Benchmark for C16H18Br2N2NiO2S4 (P-1)

### Volume
| source | value | notes |
|---|---|---|
| r2SCAN+rVV10 | 11.8 Å³/atom | calculated |
| measured | 12.59 Å³/atom | 293 K, diffraction |